Calculated properties

- PtSnS2Se2, ultrathin sheet, biaxial in-plane strain ε = +1.2%: DFT (PBE) calculated smallest direct gap 1.398 eV
- Mo5Nb [Cmmm, no. 65], (001) plane strained biaxially by +2%, remaining dimensions unchanged: DFT-LDA density of states within about 0.2 eV of the Fermi level 0.559 states/eV per atom
- TiZrN2 [P-6m2]: DFT (PBEsol) density of states within about 0.2 eV of the Fermi level 0.272 states/eV per atom
- CSi3 [R3, no. 146]: PET-OMAD-S (machine-learned potential) formation energy 0.18 eV/atom
- AgMo [P4/nmm, no. 129]: DFT (PBEsol) volume 16.2 Å³/atom
- Al4W9Ti3 [C2, no. 5]: DFT (PBE) shortest distance from Ti to its first shell of neighbours 2.463 Å, longest distance from Ti to its first shell of neighbours 3.149 Å
- TiPbO3 [R32, no. 155], in the PbSnO3 lattice: DFT (PBE) (remark: without LO-TO splitting) highest zone-center phonon 605 cm-1 [experiment: unstrained TiPbO3 (tetragonal perovskite, P4mm): highest zone-centre phonon = 626.8 cm⁻¹ (ceramic, 300 K, unpolarised Raman)]
- SnGe2Te3 [P1, no. 1], ordered P1 structure with 50% unlike-atom pairs: HSE06 hybrid DFT (remark: doubtful: it includes the strain energy of another functional's geometry) energy relative to the Cm order 1.650 meV/atom
- Bi4ReMnSr2 [I-4m2, no. 119]: DFT (PBE) (remark: doubtful) density of states within about 0.2 eV of the Fermi level 0.558 states/eV per atom, spin polarisation near the Fermi level -14.94 %, largest spin moment on one atom 3.445 μB
- Pt2O [P-3m1]: r2SCAN meta-GGA volume 13.4 Å³/atom
- 6H-SiC [P6_3mc, no. 186], (0001) in-plane biaxial strain of +1.6%: DFT (PBEsol) hole mass (harmonic mean over directions) 0.495 m_e [experiment: SiC (6H, P63mc): hole mass = 1 m_e (p-type, Hall measurements)]
- Sn2Ir3Mn3 [P4mm, no. 99]: PET-OMat-S (machine-learned potential) formation energy -0.01 eV/atom